Simulation summary

compound & space group & system & method & remark & result & lab value \\
\hline
Ge2 Pd3 Pt1 Si2 & Pm & under an applied pressure of 6 GPa & LAK & - & density of states within about 0.2 eV of the Fermi level 0.222 states/eV per atom & - \\
A15 trimolybdenum silicide & Pm-3n & - & PBE & doubtful: it includes the strain energy of another functional's geometry & formation energy -0.3 eV per atom & formation enthalpy = -116.4 kJ/mol, or -0.3016 eV/atom (298 K, Knudsen effusion) \\
In1 Na1 & C2/m & - & PBEsol & - & calculated band gap 0.0 eV & - \\
Ge1 O4 Sn3 & Cm & - & LAK & doubtful: it includes the strain energy of another functional's geometry & formation energy -1.2 eV per atom & - \\
B2 MnNi & - & - & PBE & not the ground state & magnetic moment 0.0 μB per atom & - \\
Ba2 Mn2 O1 Sb2 & P6₃/mmc & -1% biaxial strain parallel to (0001) & PBEsol & - & density of states within about 0.4 eV of the Fermi level 0.497 states/eV per atom; spin polarisation near the Fermi level -43.98 %; largest spin moment on one atom 4.036 μB; energy relative to the unstrained cell 1.906 meV/atom; mean in-plane stress, positive in tension -1.050 GPa & - \\
Pb1 S1 Sn1 Te1 & R3m & - & PET-OMAD-S (machine-learned potential) & - & lowest optical phonon at the zone centre (negative if imaginary) 42.09 cm⁻¹ & - \\
Cd1 S3 Se3 Zn5 & P3m1 & +1.5% shear, axes [1-100] and [11-20] & HSE06@PBE & - & calculated smallest direct gap 2.065 eV & - \\
O6 Pb1 Sn1 Y2 & R-3 & - & PBEsol & - & volume 15 Å³ per atom & - \\
lonsdaleite (carbon) & P6₃/mmc & - & PET-OMAD-S (machine-learned potential) & - & volume 6 Å³ per atom & volume = 5.66 Å³/atom (diffraction) \\
Al6 Co2 Ni1 & P-3m1 & - & SevenNet-0 (machine-learned potential) & - & volume 15 Å³ per atom & - \\
B5 In1 N4 Sb2 & Cm & - & rev-vdW-DF2 & doubtful: the cells may differ in a second way, such as a distortion that only some of them made, so their differences needn't come from the stated change & mean distance from the Sb site to its 3 nearest neighbours 2.377 Å & - \\